Simulation summary

Task: estimate the hybrid DFT (HSE06) result for LaVS4 in P2/m.
Answer: maximum atom-resolved spin moment 1.644 μB

Task: estimate the DFT (PBE) result for Sr2TiRuO6 in P4/mbm.
Answer: maximum atom-resolved spin moment 1.232 μB and total energy with respect to the I4/m-ordered phase 7.959 meV/atom

Task: estimate the DFT (PBE) result for Li8VO6 in R-3.
Answer: maximum atom-resolved spin moment 1.063 μB

Q: What does DFT (PBE) give for MgMnOS in Cm (uniaxial [100] strain of +3.6%)?
A: The maximum atom-resolved spin moment is 4.123 μB, the strain energy is 4.960 meV/atom and the stress along the uniaxial loading direction (positive for tension) is 3.148 GPa.

Q: What does DFT (r2SCAN) give for Cs2RbFe3F9 in R-3m?
A: The maximum atom-resolved spin moment is 3.680 μB.

Q: What does PBE+U give for Sr6Gd2In4O15 in C2?
A: The maximum atom-resolved spin moment is 6.840 μB.

Task: estimate the PBE+U result for NaAlMnO4 in P6222.
Answer: maximum atom-resolved spin moment 3.020 μB

Q: What does DFT (r2SCAN) give for Rb2NiSn2O6 in C2221?
A: The maximum atom-resolved spin moment is 1.640 μB.

Q: What does PBE+U give for Zn2V3CoO8 in Cmc21?
A: The maximum atom-resolved spin moment is 2.740 μB.

Q: What does DFT (r2SCAN) give for Ca2Cr2O5 in Pbam (+2% biaxial strain in the (001) plane, other dimensions held) (remark: not the ground state)?
A: The maximum atom-resolved spin moment is 2.313 μB and the average in-plane stress (tensile positive) is 5.177 GPa.

In experiments on BaMnSb2 (I4/mmm), the ordered moment is 3.95 μB (for Mn, at 4 K, by neutron diffraction, on a single crystal).
Task: estimate the DFT (PBEsol) result for BaMnSb2 in I4/mmm (-2.4% biaxial strain in the (100) plane).
Answer: maximum atom-resolved spin moment 3.568 μB, strain energy 8.299 meV/atom and average in-plane stress (tensile positive) -1.989 GPa

In the lab, CrF2 (P21/c) shows an ordered moment of 3.6 μB (for Cr, give or take 0.2, at 1.9 K, by neutron diffraction, on a powder).
Task: estimate the DFT (PBEsol) result for CrF2 in P21/c (+2.25% uniaxial strain along [100]).
Answer: maximum atom-resolved spin moment 3.459 μB, strain energy 0.550 meV/atom and stress along the uniaxial loading direction (positive for tension) 0.814 GPa

Task: estimate the DFT (PBE) result for VNbO4 in I-4m2 (ferromagnetic (001) planes stacked antiferromagnetically).
Answer: maximum atom-resolved spin moment 1.374 μB

Task: estimate the DFT (PBEsol) result for Li2Cu3F6 in C2/m.
Answer: maximum atom-resolved spin moment 0.349 μB

Q: What does DFT (r2SCAN) give for CaV2F8 in I4/mmm?
A: The maximum atom-resolved spin moment is 1.900 μB.

Q: What does DFT (PBE) give for La5Ni6Ga11 in Cmmm?
A: The maximum atom-resolved spin moment is 0.000 μB.

Q: What does DFT (PBEsol) give for Mn3SSe2 in C2/m ((010) biaxial strain, ε = +4.5%)?
A: The maximum atom-resolved spin moment is 4.140 μB, the strain energy is 28.78 meV/atom and the average in-plane stress (tensile positive) is 5.661 GPa.

Q: What does DFT (LDA) give for spinel Mg2VO4 (under +2.4% shear between [001] and [110])?
A: The maximum atom-resolved spin moment is 0.920 μB, the strain energy is 1.570 meV/atom and the shear component of the stress tensor is 2.210 GPa.

Task: estimate the PBE+U result for Li23Gd6C in Fm-3m.
Answer: maximum atom-resolved spin moment 7.120 μB

Task: estimate the DFT (PBEsol) result for YBaCuRuO5 in P4mm (+1.6% biaxial strain in (001), no Poisson relaxation) (remark: doubtful).
Answer: maximum atom-resolved spin moment 0.463 μB

In the lab, unstrained CuMnO2 (C2/m) shows an ordered moment of 3.03 μB (for Mn, 4 K, neutron powder diffraction).
Q: What does PBE+U give for crednerite (CuMnO2) (under +5.4% shear between [001] and [010]) (remark: not the ground state)?
A: The maximum atom-resolved spin moment is 3.820 μB.

Task: estimate the DFT (r2SCAN) result for Cs2CoC2O6 in Fdd2.
Answer: maximum atom-resolved spin moment 2.630 μB

Q: What does DFT (LDA) give for HCrO2 in Pnma?
A: The maximum atom-resolved spin moment is 2.933 μB.

Q: What does DFT (r2SCAN) give for RbKCrF6 in P63mc?
A: The maximum atom-resolved spin moment is 1.950 μB.